Simulation summary

Formula & Symmetry & Method & Mean atomic volume [Å³ per atom] & measured \\
\hline
Br$_{3}$RaRb & Pnma, No. 62 & DFT (r2SCAN) & 40.1 & - \\
LiMgO$_{4}$V & I$\bar{4}$, No. 82 & r2SCAN+D3 & 12.7 & LiMgO4V (Cmcm): volume = 10.80 Å³/atom (293 K, diffraction) \\